Calculated properties

* (010)-oriented ordered Ga0.8Al0.2As0.2Sb0.8 surface [Cm], 6.4 Å thick film: HISS calculated min. direct gap 1.174 eV
* Co5Te6, (10-11) film, about 11 Å thick, with S for the outermost Te: r2SCAN mean density of states in a window of roughly ±0.2 eV centred on EF 0.747 states/eV per atom
* LiZrRhPb [F-43m], (110) surface, 9.2 Å film: HSE06 ionisation energy 3.13 eV
* (010)-oriented MoTaW2 surface [Immm], 6.7 Å thick film: r2SCAN mean distance to the closest neighbouring atom 2.709 Å, distance between the top and bottom atomic planes of the slab 4.499 Å, shortest nearest-neighbor distance 2.676 Å
* Cu2S3Si [Cmc2_1], Co-for-Si substitution, doped with 25% cobalt: r2SCAN (remark: doubtful: the moment doesn't fit the electron count, so bands are partly filled on this k-mesh) net magnetic moment of the simulation cell (spin only) 1.81 μ_B, highest spin moment of any atom 2.025 μ_B
* (110)-oriented CMgN2 surface [I-42d], 6.3 Å thick film: r2SCAN calculated VBM–CBM gap 4.88 eV
* NNp [Fm-3m]: PBEsol+D4 mean density of states in a window of roughly ±0.4 eV centred on EF 1.938 states/eV per atom, spin polarization around the Fermi energy 67.80 %, highest spin moment of any atom 2.269 μ_B; vs measured: ordered moment 1.4 μB (polycrystal, for Np)
* Ga2GeMg3O8 [Cm], neutral Mg-on-Ga antisite (site 2 of 2), periodic cell with 28 atoms: r²SCAN+rVV10 calculated E_LUMO − E_HOMO 0.646 eV